Computed values

## SO2 (space group Aea2), +1.6% uniaxial strain along [100], other dimensions held
rev-vdW-DF2 results
onset energy of strong light absorption (abs. coeff. 10/μm): 3.405 eV
optical reflectivity at a wavelength of 589 nm: 9.141 %
index of refraction at 589 nm: 1.867
extinction coefficient at 589 nm: 0.000
index of refraction at 193 nm: 1.643
extinction coefficient at 193 nm: 0.016
observed: SO2 (Aea2): refractive index = 1.48 (film, at 670 nm, 85 K, two-angle laser interferometry)

## As2S3 (space group P21/m), on the lattice of Sb2S3
rev-vdW-DF2 results
remark: doubtful
onset energy of strong light absorption (abs. coeff. 10/μm): 1.126 eV

## SrSiF6 (space group R-3)
PBEsol results
onset energy of strong light absorption (abs. coeff. 10/μm): 8.604 eV
optical reflectivity at a wavelength of 589 nm: 2.936 %
index of refraction at 589 nm: 1.413
extinction coefficient at 589 nm: 0.000
index of refraction at 193 nm: 1.499
extinction coefficient at 193 nm: 0.000

## POCl3 (space group Pmn21), at 1.5 GPa
GW (G₀W₀@HSE06) results
onset energy of strong light absorption (abs. coeff. 10/μm): 8.920 eV
optical reflectivity at a wavelength of 589 nm: 5.121 %
index of refraction at 589 nm: 1.585
extinction coefficient at 589 nm: 0.000
index of refraction at 193 nm: 1.705
extinction coefficient at 193 nm: 0.000